Simulation summary

| formula | space group | case | measured | theory | remark | result |
|---|---|---|---|---|---|---|
| CsInBiH | P3m1 | (11-20) facet, 9.5 Å film | - | AM05 | - | surface energy per unit area 0.32 J/m² |
| Sr2Cu | I4/mcm | nickel substitutional on copper (Ni_Cu), 1 in 8 | - | DFT-LDA | - | average DOS within approximately ±0.4 eV of the Fermi level 0.795 states/eV per atom |
| LaZn2In | Pmma | (0 0 1) facet, 23.0 Å film | - | r²SCAN | - | average DOS within approximately ±0.2 eV of the Fermi level 0.416 states/eV per atom |
| TlHClBr | Cm | - | - | HLE17 | doubtful | hole effective mass m_h* harmonically averaged over directions 3.510 m₀ |
| HfFePtAl | F-43m | (110) surface, 10.9 Å film | - | mBEEF | doubtful: it includes the strain energy of another functional's geometry | surface energy per unit area 1.95 J/m² |
| TiWMo4Cr2C8 | Fmm2 | - | - | GGA-PBEsol | - | average DOS within approximately ±0.4 eV of the Fermi level 0.461 states/eV per atom; ΔH_mix relative to WMo2CrC4 (Pmm2) and TiMo2CrC4 (Pmm2) 1.872 meV per atom |
| CsMg3CdAs3 | Pmm2 | neutral magnesium vacancy (V_Mg) (site 1 of 3), 32-atom cell, from the pure elements | - | HSE | doubtful: it includes the strain energy of another functional's geometry | defect formation energy 3.64 eV |
| TaNi2Al | - | (110) surface slab, about 13 Å thick, with Co for the outermost Ni | - | r²SCAN | - | work function φ 4.53 eV |
| CuCd2InSe4 | Cm | neutral Cd-on-In antisite, 32-atom cell | undoped CuCd2InSe4 (alloy, F-43m): band gap 1.05 eV | HSE | - | theoretical widest band gap in the vicinity of the Fermi level 0.755 eV; theoretical highest occupied to lowest unoccupied eigenvalue gap 0.000 eV |
| Rh | R-3m | - | - | GGA-PBEsol | - | average DOS within approximately ±0.2 eV of the Fermi level 1.487 states/eV per atom; mean Fermi velocity ⟨v_F⟩ 4.102 10⁵ m/s |
| CrCo8 | I4/mmm | zinc substitutional on cobalt (Zn_Co) (next to 11 Co and 1 Cr), 1 in 24 | - | r²SCAN | doubtful: the cells may be in different spin or electronic states, so their differences needn't come from the stated change | average DOS within approximately ±0.4 eV of the Fermi level 0.854 states/eV per atom; near-E_F spin polarization -52.88 %; net μ_spin per cell 36.89 μ_B; maximum atom-resolved spin moment 2.964 μ_B |
| Co8In | I4/mmm | (0 0 1) facet, 3.6 Å film | - | HSE | doubtful: the cells may be in different spin or electronic states, so their differences needn't come from the stated change | work function φ 4.17 eV |